DFT results

Formula; Space group; Case; Functional; Remark; Result; experiment
zinc-blende cadmium sulfide; -; ε_biax = +1% in the (110) plane; PET-OMat-S (machine-learned potential); -; volume 26.4 Å³ per atom; unstrained CdS (F-43m): volume = 24.81 Å³/atom (diffraction)
B6P; R-3m; at 10 GPa; HSEsol; -; computed smallest direct gap 3.423 eV; -
Mg2Zr2Li; I4/mmm; -; HSE; doubtful: it relaxed to a cell whose proportions differ from the given one's by over 8%; volume 20.9 Å³ per atom; -
zinc-blende AlAs; F-43m; -; AFQMC; -; bulk modulus 79 GPa; bulk modulus = 77 GPa (zincblende)
Ti2BC; Amm2; -; rev-vdW-DF2; -; volume 9.8 Å³ per atom; -
ordered In0.25Ga0.75Sb; R3m; -; PET-MAD-S 1.6 (machine-learned potential); -; "lowest optical phonon at the zone centre (negative if imaginary) 33.57 cm⁻¹; mean lattice thermal conductivity at 300 K 14.67 W/(m K); lattice thermal conductivity across the c axis at 300 K 16.31 W/(m K); mean lattice thermal conductivity at 300 K with a single isotope of each element 14.84 W/(m K)"; -
Nb4AsP3; Pmm2; -; LDA; doubtful: it includes the strain energy of another functional's geometry; formation energy -1.02 eV per atom; -
SrCaNBr; P63mc; using the SrCaNI cell parameters; GGA-PBEsol; -; "lowest optical phonon at the zone centre (negative if imaginary) 34.86 cm⁻¹; mean electronic relative permittivity 4.994; long-wavelength refractive index (mean over directions) 2.235; birefringence (extraordinary less ordinary index) -0.051"; -